First-principles data

formula; space group; case; experiment; functional; remark; result
Cl2Ga; #52; -1.5% biaxial strain in the (001) plane; -; GGA-PBEsol; doubtful; mh* (harmonic average over directions) 2.430 mₑ
Co3PdPt2; #123; -0.8% uniaxial strain along [110]; -; GGA-PBEsol; -; mean transverse normal strain 0.308 %
PdCo3GeSi3; Pm; -; -; r²SCAN; -; heat of formation -0.35 eV per atom
GdO4V; #141; +1% biaxial strain in the (110) plane; -; LAK; -; electron effective mass m* 1.15 mₑ
Ta2Nb3C5; R-3m; -1% biaxial strain in the (0001) plane; -; GGA-PBE; -; volume 11.1 Å^3/atom
GeBiSbTe4; -; sheet; -; SevenNet-0 (machine-learned potential); without LO-TO splitting; maximum zone-center phonon frequency (no LO-TO splitting) 161 cm⁻¹
AuInTe; #194; -; -; optB88-vdW; -; volume 29.7 Å^3/atom
2H-Se2W; -; -; band gap 1.25 eV (an indirect gap, at an unstated temperature); optB88-vdW; -; calculated band gap Eg 0.99 eV